Within revPBE, FeSiO3 (Pbca) is found to have an atomic volume of 12.6 Å^3/atom. When it is measured, the volume is 10.94 Å³/atom (diffraction).